Compound	Symmetry	System	Functional	Remark	Result	experiment
half-Heusler NaCdAs	-	-	DFT-r2SCAN	-	mean atomic volume 23 Å^3/atom	NaCdAs (Pnma): volume = 22.71 Å³/atom (diffraction)
LuSc3Zn2In2	I4mm, tetragonal	-	DFT-HSE06	-	incompressibility 72 GPa	-
Ba2Mg3Al	R-3m, rhombohedral	-	AM05	-	mean density of states in a window of roughly ±0.2 eV centred on EF 0.835 states/eV per atom	-
SnGe2SiO8	Cmmm	-	PET-OMAD-S (machine-learned potential)	-	G_VRH 126.9 GPa; modulus of elasticity (Hill average) 320.6 GPa; isotropic Poisson ratio (VRH) 0.263; longitudinal wave speed cL in a polycrystal 8.101 km s⁻¹; S-wave velocity of the polycrystalline material 4.591 km s⁻¹; ΘD (elastic) 713.7 K	-
Hf2HgI2Br2	C2/m	on the lattice of Ti2HgI2Br2	DFT-HSE06	doubtful: it relaxed to a cell whose proportions differ from the given one's by over 8%	computed energy gap 1.2 eV	-
Cd2Mg2S3Se	Amm2	-	DFT-HSE06	-	conduction-band effective mass 0.21 m₀	-
Co2P2SeS	P2_1, monoclinic	-	DFT-PBEsol	-	conduction-band effective mass 1.87 m₀	-
chalcopyrite CdSnAs2	I-42d	+3% uniaxial strain along [110]	r2SCAN+D3(BJ)	-	strain-induced change in total energy 5.094 meV atom⁻¹; σ_uniaxial (tensile > 0) 1.937 GPa	-
Bi2ZrO5	Cmc2_1, orthorhombic	-	DFT-PBEsol	without LO-TO splitting	highest-frequency Γ mode without LO–TO splitting 780 cm⁻¹	-
ZrAuZnSn	Pmmm, orthorhombic	-	LDA+SOC	doubtful: it includes the strain energy of another functional's geometry	ΔHf -0.5 eV per atom	-
ordered CdS0.75Te0.25	Pmn2_1, orthorhombic	-	PET-OMat-S (machine-learned potential)	-	mean atomic volume 28 Å^3/atom	-
Fe2NiRu5	I4/mmm, tetragonal	-	MS0	-	mean density of states in a window of roughly ±0.2 eV centred on EF 1.103 states/eV per atom	-